First-principles data

Ba3Hf3As2P4 in P-1 was studied in MS0 (remark: doubtful: it includes the strain energy of another functional's geometry), where its formation energy equals -1.16 eV/atom.

HfZrBi in I4mm was studied in optB86b-vdW, where its density of states within about 0.2 eV of the Fermi level equals 0.909 states/eV per atom and its mean Fermi velocity equals 2.889 10⁵ m/s.

Within MEAM (force field), MnNi intermetallic in Pmma, no. 51 is found to have a volume of 11.7 Å³/atom. Measurements on MnNi (P4/mmm) find a volume of 11.89 Å³/atom (diffraction).

An iodine dopant on a tellurium site in Sc<sub>6</sub>CrTe<sub>2</sub> (scandium chromium telluride) in P-62m, no. 189 (1 out of 6) was studied in DFT (LDA) (remark: doubtful: it includes the strain energy of another functional's geometry), where its substitution energy equals 0.88 eV.

A neutral vacant chlorine site (2-fold site) in a sheet of AgAuCl<sub>4</sub> (silver gold chloride) (36 atoms per supercell) was studied in DFT-HSE06, where its height between the outermost atoms equals 3.204 Å and its largest shift of a host atom equals 0.414 Å.

Within DFT-r2SCAN, Ag<sub>5</sub>Cu intermetallic in Amm2, no. 38 is found to have a density of states within about 0.2 eV of the Fermi level of 0.274 states/eV per atom.

The (101) surface of AgCu4 in P4/mmm (10.6 Å film) was studied in DFT-HSE06 (remark: doubtful: it includes the strain energy of another functional's geometry), where its surface energy equals 1.24 J/m2.

Within DFT-PBEsol, a neutral B vacancy in BaIr2B2 in I4/mmm (25-atom cell, from the pure elements) is found to have a formation energy of 2.08 eV.

Within MACE-MPA-0 (machine-learned potential), ScNbO4 in Cmcm is found to have a bulk modulus of 70 GPa.

Within r²SCAN+D3(BJ)-ATM, the (100) Rb<sub>2</sub>VCl<sub>3</sub>F surface in Immm, no. 71 (d<sub>slab</sub> = 6.3 Å) (remark: not the ground state) is found to have an ionization energy of 2.67 eV.

Within OFR2, TiCrCo<sub>10</sub> intermetallic in P1, no. 1 (remark: doubtful) is found to have a density of states within about 0.4 eV of the Fermi level of 1.070 states/eV per atom, a spin polarisation near the Fermi level of -27.06 % and a largest spin moment on one atom of 1.846 μB.

Within DFT-PBEsol, the (001) face of NbVSi (niobium vanadium silicide) in Pnma, no. 62 (d<sub>slab</sub> = 7.9 Å) is found to have a work function of 4.34 eV.

Within r²SCAN+D3(BJ), the (100) surface of Rh4Zn3Sb in I4/mmm (4.3 Å film) is found to have a work function of 4.70 eV.

the (010) RhAsS surface in Pca2<sub>1</sub>, no. 29 (d<sub>slab</sub> = 17.3 Å) was studied in DFT-HSE06, where its electron affinity equals 4.48 eV.

Within DFT-HSE06, HfZr4TiN6 in Pm is found to have a density of states within about 0.4 eV of the Fermi level of 0.290 states/eV per atom.

The (010) face of Pd<sub>3</sub>Au<sub>4</sub> intermetallic in Immm, no. 71 (d<sub>slab</sub> = 9.8 Å) was studied in DFT-PBEsol, where its work function equals 5.31 eV.

A neutral vacant sulfur site (site 5 of 6) in Cd<sub>4</sub>Zn<sub>3</sub>S<sub>6</sub>Se in R3m, no. 160 (42-atom cell, chemical potentials of the pure elements) was studied in DFT-r2SCAN, where its formation energy equals 4.15 eV.

Within DFT-HSE06, the (001) face of MgY<sub>6</sub>Ru<sub>5</sub> intermetallic in Immm, no. 71 (d<sub>slab</sub> = 14.4 Å) is found to have a calculated band gap of 0.00 eV.

HfTaAl<sub>4</sub> intermetallic in F-43m, no. 216 was studied in DFT-r2SCAN, where its density of states within about 0.4 eV of the Fermi level equals 0.437 states/eV per atom.

Within r²SCAN+D3(BJ), Ga<sub>10</sub>Al<sub>6</sub>PSe<sub>13</sub>S<sub>2</sub> in Pm, no. 6 (closely spaced impurity pair) (remark: doubtful) is found to have an interaction energy of the pair (negative for attraction) of -0.162 eV.

A sodium dopant on a bismuth site in skippenite (Bi<sub>2</sub>Se<sub>2</sub>Te) in R-3m, no. 166 (1 out of 14) was studied in rVV10, where its substitution energy equals 0.05 eV.

In<sub>7</sub>GaS<sub>8</sub> (indium gallium sulfide) in Pm, no. 6 was studied in DFT-r2SCAN (remark: doubtful), where its lattice constant a equals 4.752 Å.

Within EAM (force field), PtCuAl<sub>3</sub> intermetallic in P3m1, no. 156 (remark: doubtful: it relaxed to a cell whose proportions differ from the given one's by over 8%) is found to have a bulk modulus of 87 GPa.

Within HISS, a (100) film of CaInN (about 11 Å thick (on the ordered crystal's own axes)) is found to have a calculated band gap of 0.00 eV.